## FeSi-type TcSi
PBEsol results
length of lattice vector a: 4.728 Å
density: 7.916 g/cm3
⟨d_NN⟩: 2.380 Å
measured: a = 4.755 Å, density = 7.848 g/cm³ (X-ray)

## K (No. 229), P = 4 GPa
PBEsol results
length of lattice vector a: 4.474 Å
density: 1.450 g/cm3
⟨d_NN⟩: 3.875 Å
smallest first-neighbour distance of potassium: 3.875 Å
longest K–neighbour distance in the first coordination sphere: 3.875 Å
volume strain ε_V: -36.65 %
measured: K (Im-3m) at ambient pressure: density = 860 kg/m³ (at STP); K (bcc, Im-3m) at ambient pressure: a = 5.321 Å (293 K)